LaCePt8 in P4/mmm, periodic 1/1 multilayer by r2SCAN => volume 18.8 Å^3/atom
PdCu3 in I4/mmm by PBEsol => volume 12.2 Å^3/atom [expt.: PdCu3 (P4/mmm): volume = 12.50 Å³/atom (diffraction)]
HfFeIr2Co2Al2 in P-4m2 by r2SCAN => volume 13.8 Å^3/atom
Nb4C3 in R-3m by PET-OMat-S (machine-learned potential) => volume 12.7 Å^3/atom
HfTiFe8Zn2 in P-4m2, periodic 1/1 multilayer by PBEsol (remark: doubtful) => volume 12.2 Å^3/atom
2H-GeC by r2SCAN+D3(BJ) => volume 12.0 Å^3/atom
MnPtNi6 in P4/mmm, 1 + 1 superlattice by PBEsol => volume 11.2 Å^3/atom
Ti3Pt in Pm-3n by EAM (force field) => volume 17.2 Å^3/atom [expt.: volume = 15.91 Å³/atom (diffraction)]
ordered TiSe0.5S0.5 in P-6m2, periodic 3/3 multilayer by r2SCAN => volume 16.0 Å^3/atom
ordered PdAl0.5Ga0.5 in P4/mmm, periodic 3/3 multilayer by HSE06 => volume 14.4 Å^3/atom
Ni by LDA => volume 10.0 Å^3/atom [expt.: volume = 10.94 Å³/atom (diffraction)]
Mo6RhGa in Pm-3 by PET-OMat-S (machine-learned potential) => volume 15.3 Å^3/atom